{"formula": "NiPdSiGe", "sg": "#4", "case": "(2,2) superlattice", "xc": "DFT-PBE", "E_form [eV atom⁻¹]": -0.40}
{"formula": "SnBiPd2", "sg": "#187", "xc": "DFT-PBEsol", "E_form [eV atom⁻¹]": -0.42}
{"formula": "TiGeSi", "sg": "#22", "xc": "PET-OMat-S (machine-learned potential)", "E_form [eV atom⁻¹]": -0.46}
{"formula": "Re2WNbP4", "sg": "#25", "case": "(1,1) superlattice", "xc": "revPBE", "remark": "doubtful: it includes the strain energy of another functional's geometry", "E_form [eV atom⁻¹]": -0.40}
{"formula": "cubic perovskite CdCsBr3", "xc": "DFT-PBEsol", "E_form [eV atom⁻¹]": -1.37, "experiment": "CdCsBr3 (P63/mmc): formation enthalpy -743 kJ/mol, or -1.54 eV/atom (powder, 298.1 K, solution calorimetry)"}
{"formula": "ordered Na0.5Li0.5NbO3", "sg": "#146", "xc": "DFT-PBE", "remark": "doubtful: it includes the strain energy of another functional's geometry", "E_form [eV atom⁻¹]": -2.53}
{"formula": "SnS2", "case": "sheet", "xc": "PET-OMat-S (machine-learned potential)", "remark": "doubtful: it includes the strain energy of another functional's geometry", "E_form [eV atom⁻¹]": -0.39}
{"formula": "SnAlHf6", "sg": "#200", "xc": "DFT-PBEsol", "E_form [eV atom⁻¹]": -0.21}